Calculated properties

VMg2O3 (P-3m1, no. 164)
functional: r2SCAN+U
remark: without scattering by spins
r2SCAN+U phonon thermal conductivity in the a direction at 300 K from Boltzmann transport theory: 34.05 W/(m K)
κ_lat,b (300 K, BTE, r²SCAN+U): 34.05 W/(m K)
phonon thermal conductivity in the c direction at 300 K from the BTE with r2SCAN+U force constants: 24.96 W/(m K)
phonon thermal conductivity κph in the direction where it is highest, from the Boltzmann equation with r2SCAN+U at 300 K: 34.05 W/(m K)
average lattice thermal conductivity of the isotopically pure crystal at 300 K (BTE, r2SCAN+U): 33.36 W/(m K)

Sc4C (P-3m1, no. 164)
functional: r2SCAN, intrinsic part, bands filled at 300 K
remark: without its moments
r²SCAN intrinsic SHC for a spin current polarized along its flow direction: 8 ħ/e S/cm
r2SCAN SHC: -1 ħ/e S/cm

AgHg2InTe4 (I-42m)
functional: r2SCAN
density ρ: 6.77 g cm⁻³
energy relative to competing phases: 0 meV per atom
cohesive energy Ec: 2.20 eV per atom

WTeS (P-3m1, no. 164)
functional: perturbation theory (r2SCAN)
electronic relative permittivity εel provided to AMSET: 12.7

AlNi2Y2 (Immm, no. 71), (001) surface, without spin polarization
functional: r2SCAN
surface energy: 1.26 J m⁻²

tantalum digermanide (TaGe2) (P6_222, no. 180)
functional: the bands' velocities (r2SCAN, with PBEsol's spin-orbit correction)
bare plasma frequency from the r2SCAN functional, after any correction for spin-orbit effects: 3.80 eV

Sc2TeS (R3m)
functional: r2SCAN
energy width of the hyperbolic regime: 0.00 eV
CIELAB chroma C*ab: 11
CIE 1976 lightness (L*): 67
color coordinate a*: 6
b* value: 8
solar absorptance of a flat surface: 53 %

CuGeAsS (Pmn2_1, no. 31), temperature: 300
functional: HSE06
lattice thermal conductivity (LTC) along the highest-LTC direction, HSE06-BTE, 300 K: 9.56 W/(m K)
average isotopically pure lattice thermal conductivity at 300 K (BTE, HSE06): 8.37 W/(m K)
relative contribution of four-phonon processes to the scattering of heat-carrying modes at 300 K, from the Boltzmann transport equation with HSE06: 12.7 %
Λ at κ_cum/κL = 0.5 (HSE06 phonon BTE, 300 K): 156.7 nm
lattice thermal conductivity along the a axis at 300 K from the Boltzmann transport equation with HSE06: 9.56 W/(m K)
lattice thermal conductivity along the b axis at 300 K from the Boltzmann transport equation with HSE06: 7.09 W/(m K)

MnGa2O4 (Fd-3m)
functional: Boltzmann equation in r2SCAN+U
remark: without scattering by spins
ratio of maximum to minimum directional lattice thermal conductivity at 300 K from the Boltzmann transport equation with r2SCAN+U: 1.00
lattice thermal conductivity along the least conductive direction at 300 K (BTE, r2SCAN+U): 16.05 W/(m K)
average lattice thermal conductivity at 300 K (r2SCAN+U): 16.05 W/(m K)

Ba3SnN (P21/c)
functional: HSE06
calculated min. direct gap: 0.45 eV
density ρ: 5.33 g cm⁻³
energy relative to competing phases: 49 meV per atom

BeZnSi2N4 (I-4, no. 82)
functional: r2SCAN
lattice thermal conductivity along the a axis at 300 K from the Boltzmann transport equation with r2SCAN: 48.90 W/(m K)
b-axis lattice thermal conductivity at 300 K from the Boltzmann transport equation with r2SCAN: 48.90 W/(m K)
lattice contribution to the c-axis thermal conductivity at 300 K from Boltzmann transport theory at the r2SCAN level: 61.41 W/(m K)
phonon mean-free-path at a normalised accumulated thermal conductivity of 0.5 at 300 K (Peierls–Boltzmann equation, r²SCAN): 232.1 nm
isotopically pure average lattice thermal conductivity at 300 K (r2SCAN, BTE): 58.37 W/(m K)
r2SCAN BTE 4ph share of heat-carrying phonon scattering at T = 300 K: 2.1 %

W2GeAs3 (P-4m2)
functional: r2SCAN
calculated energy band gap: 0.00 eV

SnZr3O8 (P2, no. 3), temperature: 300
functional: Boltzmann equation in r2SCAN
average κL at 300 K (BTE, r2SCAN): 7.81 W/(m K)
minimum over directions of the r2SCAN lattice thermal conductivity (LTC) at 300 K: 5.90 W/(m K)
highest-to-lowest directional ratio of lattice thermal conductivity κl at 300 K obtained by solving the BTE with r2SCAN force constants: 1.60
average phonon broadening relative to mode frequency at 300 K from the BTE with the r2SCAN functional: 1.70 %
Wigner coherence term as a fraction of the total lattice thermal conductivity at 300 K (r2SCAN, Boltzmann transport): 5.00 %

ScIn3S6 (R3)
functional: HSE06
magnetization M: 0.00 μ_B/atom

HgTeI (C2/m, no. 12)
functional: HSE06
calculated energy band gap: 1.31 eV

Ga2Co3Mn (Cmmm, no. 65)
functional: r2SCAN
atomic volume: 11.8 Å^3/atom

stannite-type GaZn2CuS4
functional: HSE06
lattice thermal conductivity (LTC) along the highest-LTC direction, HSE06-BTE, 300 K: 15.50 W/(m K)

WSrN3 (P1, no. 1)
functional: HSE06+D3
calculated energy band gap: 2.11 eV

MnTi (Pm-3m, no. 221), without spin polarization
functional: r2SCAN
density ρ: 6.58 g cm⁻³
cohesive energy Ec: 3.97 eV per atom
density of states at the Fermi level: 0.966 per eV per atom

Sc2Ni (Fd-3m)
functional: r2SCAN+rVV10, from the optical spectrum
Drude plasma frequency: 1.30 eV

Y2CuGe3 (Fmmm)
functional: r2SCAN+rVV10
atomic volume: 19.6 Å^3/atom

IrZnLa2O6 (P2_1/c, no. 14), (11-3) surface
functional: r2SCAN
surface energy: 1.26 J m⁻²

GaAl2Te3 (C2/m)
functional: r2SCAN+D4
atomic volume: 31.5 Å^3/atom

1T-palladium diselenide
functional: r2SCAN
atomic volume: 20.5 Å^3/atom
experiment: PdSe2 (Pbca): volume 21.20 Å³/atom (diffraction)

InI2 (Pnna)
functional: HSEsol
atomic volume: 42.0 Å^3/atom
experiment: volume 42.98 Å³/atom (diffraction)

ZrCu2Tl2Te4 (C222, no. 21), (010) surface
functional: r2SCAN+rVV10
ionization potential (IP): 4.11 eV

HgMgSe2 (I-42d, no. 122), temperature: 300, grain: 20, mass of: Hg, mass: 65.4
functional: Boltzmann equation in r2SCAN, with Hg's mass set to 65.4
κl,avg (300 K, BTE, r2SCAN, mass of one element modified): 1.38 W/(m K)
maximum directional κL at 300 K from the r2SCAN phonon Boltzmann transport equation with one element's mass modified: 1.49 W/(m K)
lattice thermal conductivity along the least conductive direction at 300 K (BTE, r2SCAN, one element's atomic mass modified): 1.33 W/(m K)
ratio of maximum to minimum directional lattice thermal conductivity at 300 K from the Boltzmann transport equation with r2SCAN and an altered atomic mass for one element: 1.12
isotopically pure average lattice thermal conductivity at 300 K (r2SCAN, BTE, one element's mass changed): 1.40 W/(m K)
average frequency-normalised phonon broadening at 300 K from Boltzmann transport in r2SCAN with a modified mass for one element: 3.59 %

PrLiSb (P4/nmm, no. 129), (111) surface
functional: r2SCAN
surface energy: 0.74 J m⁻²

Ti2ScN2 (Immm, no. 71)
functional: r2SCAN
root mean square Fermi velocity: 3.76 10⁵ m/s
a-axis plasma frequency: 4.27 eV
ωp,b: 3.83 eV
plasma energy along the c direction: 3.77 eV

InNbO4 (P2/c)
functional: r2SCAN
high-frequency dielectric constant ε∞ (r2SCAN): 4.84

HoBi(AsO4)2 (I-4m2)
functional: HSE06
E_form: -1.90 eV per atom

MgNaBO3 (C2/c, no. 15)
functional: HSE06
E_form: -2.49 eV per atom